First-principles data

Formula	Symmetry	measured	Method	Result
LaMgSnBr	No. 164	-	HSE06 hybrid DFT	theoretical minimum direct energy gap 1.38 eV
cubic Cs₂TiI₆	-	-	an optimally tuned hybrid (PBE-based)	tuned fraction of short-range exact exchange 41.8 %; position variance ⟨r²⟩ − ⟨r⟩² of the tuning Wannier function 2.63 Å²
CaTa2O6	P2/c	CaTa2O6 (Pnma): volume = 12.41 Å³/atom (diffraction)	r2SCAN meta-GGA	average volume per atom 13.0 Å³ per atom
Mn₉O₈Cl₂	No. 166	-	r2SCAN meta-GGA	E_f -1.78 eV/atom
CuVO₃	No. 63	-	r²SCAN+U	density 3.94 g/cm³
CsCuWS₄	No. 82	-	r²SCAN+rVV10	average volume per atom 26.2 Å³ per atom
LiPbGaF₆	No. 163	-	PBE0	total magnetic moment per atom 0.00 μB/atom
K₂YCuSe₃	No. 11	-	HSE06 hybrid DFT	theoretical E_gap 0.57 eV
LiIrS₂	No. 164	-	evGW0 from r²SCAN	lowest direct quasiparticle bandgap at the evGW₀ level 2.26 eV
Ba₁₁Sb₄Se₅	No. 12	-	r2SCAN meta-GGA	total magnetic moment per atom 0.00 μB/atom
LiAlSe₂	No. 122	LiAlSe2 (Pna21): band gap = 3.6 eV (powder, optical band gap)	DD-r²SCANH with spin-orbit coupling	theoretical E_gap 4.67 eV
LaZnSb₂	No. 129	-	r2SCAN meta-GGA	average volume per atom 26.6 Å³ per atom